Calculated properties

When TmTa2Fe9 [R-3m] is calculated with r²SCAN, for the best-conducting or the mean polarisation (remark: above a zero of ε1 at 0.59 eV that is too damped to count), the lowest plasmon energy (best-conducting or mean polarization) is 17.86 eV.

When La3O3S [R-3, rhombohedral] is calculated with r2SCAN, the magnetic moment is 0.00 μB/atom.

We ran Boltzmann equation in the hybrid HSE06, with Sr's mass set to 40.1 on Sr2Ru3O8 [C2/m, monoclinic] (temperature: 300, mass of: Sr, mass: 40.1) (remark: without scattering by spins) and found that its direction-averaged lattice thermal conductivity κ_lat at 300 K from the HSE06 phonon BTE with one element's atomic mass altered is 8.88 W/m-K, its κ_L along the highest-κ_L direction with one element's mass modified (BTE, HSE06, 300 K) is 11.22 W/m-K, its lattice thermal conductivity along the least conductive direction at 300 K (BTE, HSE06, atomic mass of one element changed) is 5.82 W/m-K, its κ_ph along the most conductive direction divided by κ_ph along the least conductive at 300 K (Peierls–Boltzmann equation, HSE06, one element's mass artificially changed) is 1.93, its isotopically pure κ_lat at 300 K (orientational average, phonon BTE, HSE06, mass substitution on one element) is 8.97 W/m-K and its a-axis phonon thermal conductivity κ_ph at T = 300 K from HSE06 Boltzmann transport with one element's mass artificially changed is 5.98 W/m-K.

When Cu2WO4 [P-1] is calculated with strained cells' stresses (r²SCAN), the input longitudinal modulus for the AMSET calculation is 94 GPa.

When GeMoO4 [I41md, tetragonal] (temperature: 300, mass of: Ge, mass: 28.0) is calculated with Boltzmann equation in r²SCAN, with Ge's mass set to 28, the average phonon linewidth-to-frequency ratio at 300 K from the r2SCAN Boltzmann transport equation with the mass of one element modified is 0.96 %, the share of κ_lat due to interband phonon tunnelling at 300 K (r2SCAN, Boltzmann equation, mass substitution on one element) is 1.87 %, the four-phonon scattering fraction for heat-carrying modes at 300 K from the Boltzmann transport equation with r2SCAN and an altered atomic mass for one element is 2.0 % and the phonon mean free path at 50% cumulative lattice thermal conductivity at 300 K (BTE, r2SCAN, one element's mass changed) is 62.6 nm.

We ran r²SCAN+rVV10 on Dy3Pd2In3 [P-62m, hexagonal] and found that its ratio of the two largest principal plasma energies (smaller/larger) is 0.59, its solar absorptance α_s (flat surface) is 40 %, its T_vis (daylight, 200 nm thick film) is 0.00 %, its quasi-static Q_LSPR (−ε_1/ε_2) at 555 nm is 0.21, its reflectance at 555 nm is 52 % and its reflectance difference between polarizations at 555 nm is 7 points.

We ran r²SCAN+rVV10 on SrCu4As2 [R-3m, rhombohedral] and found that its magnetic moment is 0.00 μB/atom.

When AgCdAlTe3 [Cm] is calculated with HSEsol, the mean atomic volume is 31.2 A^3/atom.

We ran r2SCAN on La6IrO12 [R-3, rhombohedral] and found that its phonon mean free path at 50% cumulative lattice thermal conductivity at 300 K (BTE, r2SCAN) is 37.8 nm and its four-phonon scattering rate of heat-carrying phonons normalized to their total rate at 300 K (Boltzmann equation, r2SCAN functional) is 5.0 %.

When Y3Se2S2 [C2/m, monoclinic] is calculated with a search for other structures (r²SCAN, from learned potentials' guesses), the relative energy of the lowest competing CSP structure (this crystal = 0) is 2 meV/atom.

When La2Ni4ZnSi3 [P-4m2, tetragonal] is calculated with r2SCAN, the magnetic moment is 0.00 μB/atom.

When MgFe2PdO6 [R3] is calculated with r2SCAN, the phonon mean free path at 50% cumulative lattice thermal conductivity at 300 K (BTE, r2SCAN) is 56.3 nm and the 4-phonon to total scattering rate ratio τ_4ph⁻¹/τ_tot⁻¹ for heat-carrying modes at 300 K (r2SCAN) is 4.18 %.

We ran HSE06 on BaSi6N8 [Imm2, orthorhombic] and found that its phonon MFP at 50% of cumulative κ_L at 300 K from the HSE06 Boltzmann transport equation is 33.4 nm, its average isotopically pure lattice thermal conductivity at 300 K (BTE, HSE06) is 21.40 W/m-K and its τ_4ph⁻¹/τ_tot⁻¹ for heat-carrying phonons at T = 300 K (HSE06, Boltzmann equation) is 7.1 %.

We ran LDA on Al2Ge2O7 [C2/c, monoclinic] (compare: mixture) and found that its band gap calculated within the local density approximation is 3.76 eV.

We ran r2SCAN on CaCuSb [P63/mmc] and found that its mean atomic volume is 23.3 A^3/atom. As measured, CaCuSb (P63/mmc) has a volume of 23.29 Å³/atom (diffraction).

When NaZnAs [P4/nmm, tetragonal] is calculated with r2SCAN, the largest principal value of the lattice thermal conductivity tensor at 300 K from r²SCAN with van der Waals interactions is 3.09 W/m-K.

We ran r²SCAN+rVV10 on SbTe2Se6 [P-1, triclinic] and found that its mean atomic volume is 31.1 A^3/atom.

When Ca2Hf7O16 [R-3, rhombohedral] (temperature: 300, mass of: Ca, mass: 87.6) is calculated with Boltzmann equation in the hybrid HSE06, with Ca's mass set to 87.6, the relative coherence contribution to the lattice thermal conductivity at 300 K (BTE, HSE06, mass of one element modified) is 15.25 %, the four-phonon scattering fraction for heat-carrying phonons at 300 K (BTE, HSE06, one element's mass changed) is 6.2 %, the phonon mean free path at 50% cumulative lattice thermal conductivity at 300 K (BTE, HSE06, one element's mass changed) is 36.1 nm, the a-axis phonon thermal conductivity κ_ph at T = 300 K from HSE06 Boltzmann transport with one element's mass artificially changed is 4.37 W/m-K, the lattice thermal conductivity along the b axis at 300 K from the Boltzmann transport equation in HSE06 with the atomic mass of one element changed is 4.37 W/m-K and the lattice thermal conductivity along the c axis at 300 K (BTE, HSE06) with the atomic mass of one element altered is 4.10 W/m-K.

We ran spin-polarised G₀W₀@r²SCAN (with r²SCAN+U's spin-orbit coupling added) on NiTeO4 [P21/c] (start: r²SCAN) and found that its E_g (r²SCAN+G₀W₀+SOC) is 2.22 eV, its conduction band edge spin splitting (r2SCAN+G0W0 with SOC) is 0.00 eV and its energy of the lowest unoccupied d level above the conduction band minimum (G0W0 on r2SCAN, with SOC) is 1.65 eV.

We ran phonons alone in r²SCAN, at 300 K on CaF2-type CoSi2 and found that its 300 K mean free path of conduction electrons is 11.0 nm and its electron-phonon resistivity ρ_e-ph at T = 300 K is 9.01 μΩ·cm. In the lab, CoSi2 (Fm-3m) shows a resistivity of 15 μΩ cm (fluorite, 298 K, approximate).

When Sn4As3 [R-3m, rhombohedral] is calculated with r2SCAN, the minimum over directions of the r2SCAN phonon-limited resistivity ρ at 300 K is 19.08 μΩ·cm, the resistivity ratio of the least conductive to the most conductive direction at the r2SCAN level is 2.06, the electrical resistivity due to phonon scattering at 77 K, calculated with Ziman's formula and the r2SCAN functional is 4.41 μΩ·cm, the temperature coefficient of the phonon-limited resistivity at 300 K in r2SCAN is 0.349 % per K, the electron transport lifetime τ_tr at 300 K (Drude model, r2SCAN) is 8.6 fs and the r2SCAN plasma frequency is 4.98 eV.

We ran r2SCAN on SrSiO3 [R-3m] and found that its maximum directional lattice thermal conductivity at 300 K from the Boltzmann transport equation with r2SCAN is 9.11 W/m-K.

When SrLaCuGaO5 [Cc] (gap: G0W0, wavelength: 248, period: 100, width: 30, height: 150) is calculated with Meep, on r²SCAN with the gap of VASP's G₀W₀@r²SCAN, the wire-grid polarizer extinction ratio at 248 nm is 3.8 dB and the wire-grid transmittance T at λ = 248 nm is 84 %.

When NaLaSe2 [R-3m, rhombohedral] is calculated with G0W0 with spin-orbit coupling, the theoretical E_g is 3.34 eV.